Calculated properties

| Crystal | Space group | System | Method | Remark | Result | observed |
|---|---|---|---|---|---|---|
| tetragonal SrYAl<sub>4</sub> | I-4m2 | - | WC | - | formation energy -0.28 eV/atom | - |
| tetragonal Zr<sub>2</sub>SiSb<sub>3</sub> | P-4m2 | - | DFT (r2SCAN) | - | room-temperature resistivity 28.2 μΩ cm | - |
| tetragonal Zr<sub>2</sub>AuCu | P4/mmm | - | DFT (PBEsol) | - | formation energy -0.31 eV/atom | - |
| Nb6PtAg | Pm-3 | - | r2SCAN+rVV10 | - | formation energy -0.13 eV/atom | - |
| tetragonal TaPt<sub>2</sub> | I4/mmm | - | rev-vdW-DF2 | - | C13 181.7 GPa; C33 475.6 GPa; C44 97.46 GPa; ν<sub>VRH</sub> 0.371 | - |
| rhombohedral ordered GaAs<sub>0.25</sub>Sb<sub>0.75</sub> | R3m | - | MACE-MPA-0 (machine-learned potential) | - | minimum optical phonon frequency ω<sub>min</sub> at the Γ point (imaginary modes negative) 37.09 cm⁻¹ | - |
| In3Al2NSb4 | Imm2 | - | SevenNet-l3i5 (machine-learned potential) | - | formation energy -0.11 eV/atom | - |
| CuAu-type copper indium sulfide | - | - | WC | - | formation energy -0.52 eV/atom | CuInS2 (I-42d): formation enthalpy = -222 kJ/mol (give or take 0.034, from 902 to 1,110 K, by Knudsen-cell mass spectrometry) |
| monoclinic Nb<sub>6</sub>Cr | C2/m | uniaxial strain ∥ [100]: -1% | DFT (r2SCAN) | - | N(E) within ~0.2 eV of E<sub>F</sub> 1.191 states/eV per atom; strain-induced change in total energy 0.327 meV per atom; uniaxial stress (tension positive) -1.042 GPa | - |
| rhombohedral CsInCl<sub>2</sub> | R-3m | - | DFT-LDA | - | minimum optical phonon frequency ω<sub>min</sub> at the Γ point (imaginary modes negative) 38.69 cm⁻¹ | - |
| monoclinic ordered Si<sub>0.5</sub>Ge<sub>0.5</sub>O<sub>2</sub> | Cc | - | hybrid DFT (HSE06) | - | volumetric mass density 2.859 g cm⁻³; lattice parameter a 5.054 Å; unit cell dimension b 8.943 Å; c-axis length 8.466 Å; conventional-cell β 90.10 degrees | - |
| Tl2CdZnF6 | P4/mmm | - | r2SCAN+SOC | doubtful | hole effective mass (harmonic mean over directions) 0.916 m0 | - |
| tetragonal ZrIr<sub>2</sub>In | I4/mmm | - | PET-OMAD-S (machine-learned potential) | - | mean atomic volume 16.8 Å^3/atom | - |
| rhombohedral Y<sub>2</sub>FeZnO<sub>6</sub> | R-3 | same cell size and shape as La<sub>2</sub>FeZnO<sub>6</sub> | DFT (r2SCAN) | - | net magnetic moment μ 0.40 μ_B/atom | - |
| I2Cl | C2 | - | rVV10 | - | mean atomic volume 37.2 Å^3/atom | - |
| tetragonal KAgC<sub>2</sub> | P4/mmm | -2.25% (110) biaxial strain | HISS | - | minimum optical phonon frequency ω<sub>min</sub> at the Γ point (imaginary modes negative) 69.44 cm⁻¹ | - |
| tetragonal Zr<sub>2</sub>Se | P4/nmm | - | revTPSS | - | mean atomic volume 21.0 Å^3/atom | Zr2Se (Pnnm): volume = 19.91 Å³/atom (diffraction) |
| rhombohedral nickel carbodiimide (NiCN<sub>2</sub>) | R-3m | -4.5% (0001) biaxial strain | DFT (PBEsol) | - | highest phonon frequency at q = 0 for the cell used in the calculation 1966 cm⁻¹; highest spin magnetic moment among all atomic sites 1.047 μB; strain-induced change in total energy 23.86 meV per atom; half-trace of the in-plane stress tensor (compression negative) -9.569 GPa | - |
| cubic YTiPdCu | F-43m | - | r2SCAN+D3(BJ)-ATM | - | formation energy -0.29 eV/atom | - |
| ZnN6 | C2 | - | vdW-DF-cx | - | computed minimum direct band gap 3.644 eV | - |
| tetragonal TaZnSi<sub>2</sub> | P4/mmm | - | DFT (PBEsol) | - | formation energy 0.02 eV/atom | - |
| monoclinic ordered Sr<sub>2</sub>MgSb<sub>1.5</sub>As<sub>0.5</sub> | Cm | - | DFT (PBEsol) | - | mean atomic volume 31.9 Å^3/atom | - |
| monoclinic CaGaAlSe<sub>2</sub>S<sub>2</sub> | P2<sub>1</sub> | -1.6% (010) biaxial strain | SevenNet-0 (machine-learned potential) | - | strain-induced change in total energy 3.859 meV per atom; half-trace of the in-plane stress tensor (compression negative) -1.550 GPa | - |
| orthorhombic tin dioxide (SnO<sub>2</sub>) | Pbca | +0.5% (001) biaxial strain | SevenNet-l3i5 (machine-learned potential) | - | minimum optical phonon frequency ω<sub>min</sub> at the Γ point (imaginary modes negative) 79.98 cm⁻¹ | - |